Crystal  Symmetry  System  Method  Remark  Result  experiment
SrPbO3  Pm-3m  -  SevenNet-0 (machine-learned potential)  -  G_H 59.24 GPa; VRH Young's modulus 149.0 GPa; energy difference ΔE with respect to the Cmcm phase 122.5 meV per atom; Poisson's ratio from the Hill-averaged bulk and shear moduli 0.258; polycrystalline longitudinal elastic wave velocity v_l 5.017 km s⁻¹; polycrystalline transverse sound velocity 2.866 km s⁻¹  -
trigonal MnHgS2  P3m1, no. 156  -  PBE  not the ground state; doubtful  N(E) within ~0.2 eV of E_F 0.030 states/eV per atom; spin polarization near the Fermi level 7.59 %  -
trigonal ordered InSe0.5S0.5  P3m1, no. 156  at 6 GPa  HSE06@PBE  -  computed band gap 1.51 eV  -
hexagonal Mo3InSe3  P6_3/m, no. 176  -3% biaxial strain in the (0001) plane, other dimensions held  PBEsol  -  elastic strain energy 8.937 meV per atom; average in-plane stress (tensile positive) -2.159 GPa  -
HfZrS3Se  -  isolated sheet  LDA  -  enthalpy of formation -1.57 eV/atom  -
rhombohedral GeHfN2  R-3m, no. 166  -  optB88-vdW  -  direction-averaged hole mass m_h (harmonic mean) 0.274 m_e; G_H 100.3 GPa; VRH Young's modulus 248.8 GPa; second-order elastic constant C11 328.6 GPa; second-order elastic constant C12 79.71 GPa  -
rhombohedral Mn2NiPdSb2  R3m, no. 160  -  PBEsol  -  computed band gap 0.00 eV  -
rhombohedral AgGaOSe  R3m, no. 160  on the lattice of AgGaOS  revTPSS  -  N(E) within ~0.2 eV of E_F 0.205 states/eV per atom  -
RbNbO3  Pm-3m  on the lattice of KNbO3  PBE0@PBE  -  computed minimum direct band gap 4.501 eV  -
orthorhombic Pb2ZrTiO6  Pmm2, no. 25  -  rVV10  doubtful  direction-averaged hole mass m_h (harmonic mean) 0.571 m_e  -
NaCl-type AgF  -  -1% biaxial strain in the (110) plane  PBEsol  doubtful  N(E) within ~0.2 eV of E_F 0.215 states/eV per atom  -
orthorhombic LaMoSb3  Pbcm, no. 57  on the lattice of LaCrSb3  PBE  -  N(E) within ~0.4 eV of E_F 0.627 states/eV per atom  -
BiSb3Te6  -  isolated sheet  GLLB-SC  -  direction-averaged hole mass m_h (harmonic mean) 0.724 m_e  -
cubic CuZr  Pm-3m, no. 221  -  MACE-MPA-0 (machine-learned potential)  -  atomic volume 17.5 Å^3/atom  -
orthorhombic HfZrSi2O8  Amm2, no. 38  at 1.5 GPa  LDA  -  computed minimum direct band gap 2.960 eV  -
8H-ZnS  -  -1.5% biaxial strain in the (10-10) plane, other dimensions held  PBE  -  direction-averaged hole mass m_h (harmonic mean) 0.407 m_e; elastic strain energy 5.579 meV per atom; average in-plane stress (tensile positive) -2.637 GPa  unstrained ZnS (phase not stated): hole mass = 0.58 m_e (300 K, zincblende and wurtzite not distinguished)
MgAg6Cl8  Fm-3m  -1.6% biaxial strain in the (110) plane  PET-OMAD-S (machine-learned potential)  -  elastic strain energy 1.440 meV per atom; average in-plane stress (tensile positive) -0.656 GPa  -
Cs2HF  R-3m  -  WC  -  computed band gap 3.11 eV  -
TiTaNbCo9  Amm2  -3% uniaxial strain along [001]  PBE  -  a 3.660 Å; b-axis lattice constant 5.118 Å; unit-cell edge length c 14.95 Å; volumetric mass density 10.11 g/cm^3; mean nearest-neighbour distance 2.475 Å; smallest first-neighbour distance of titanium 2.470 Å  -
rocksalt TlBr  Fm-3m, no. 225  +2.4% uniaxial strain along [001], other dimensions held  PBE  -  elastic strain energy 2.105 meV per atom; uniaxial tensile stress (negative in compression) 0.686 GPa  -
cubic perovskite BaMoO3  Pm-3m, no. 221  at 10 GPa  PET-MAD-S 1.6 (machine-learned potential)  -  lowest optical phonon frequency at Γ (imaginary shown as negative) 162.6 cm-1  -
hexagonal CaZrIr6Si4  P6/mmm, no. 191  -  LDA  -  N(E) within ~0.4 eV of E_F 0.362 states/eV per atom  -
AlBN2  R3m  +1% uniaxial strain along [0001]  PBEsol  -  elastic strain energy 1.560 meV per atom; uniaxial tensile stress (negative in compression) 6.314 GPa  -
CuPt-ordered Ga0.5Al0.5As  -  +0.75% uniaxial strain along [0001]  GFN1-xTB (tight binding)  -  lowest optical phonon frequency at Γ (imaginary shown as negative) 44.75 cm-1  -
Ca2TiSnO6  P4/mmm  -  PBEsol+U  doubtful  direction-averaged hole mass m_h (harmonic mean) 1.116 m_e  -
tetragonal BaSrTi2O6  P4/mmm, no. 123  -  r²SCAN  -  effective mass of electrons 0.62 m_e  -
rhombohedral Sc6InN7  R-3m, no. 166  -  PBE  -  enthalpy of formation -1.58 eV/atom  -
ScAgTi2O6  I-42m  -  optB88-vdW  -  atomic volume 11.0 Å^3/atom  -
rhombohedral ZrPd4AuZn2  R-3m, no. 166  -  LDA  -  N(E) within ~0.2 eV of E_F 0.555 states/eV per atom  -
Y2GeSnO7  Cm  -  PBE  -  effective mass of electrons 0.46 m_e  -
β-Mg2Si  -  -  PBE  -  Poisson's ratio from the Hill-averaged bulk and shear moduli 0.173; polycrystalline longitudinal elastic wave velocity v_l 7.639 km s⁻¹; polycrystalline transverse sound velocity 4.804 km s⁻¹; Debye temperature Θ_D from the average sound velocity 566.8 K  Poisson's ratio = 0.18, Debye temperature = 570 K (from elastic constants, resonant ultrasound)
AlB3As4  C2/m  -  r2SCAN+D3(BJ)  -  volumetric mass density 4.762 g/cm^3; mean nearest-neighbour distance 2.081 Å; a 24.29 Å; b-axis lattice constant 3.483 Å; unit-cell edge length c 6.117 Å; angle between the a and c axes of the conventional cell 104.6 deg  -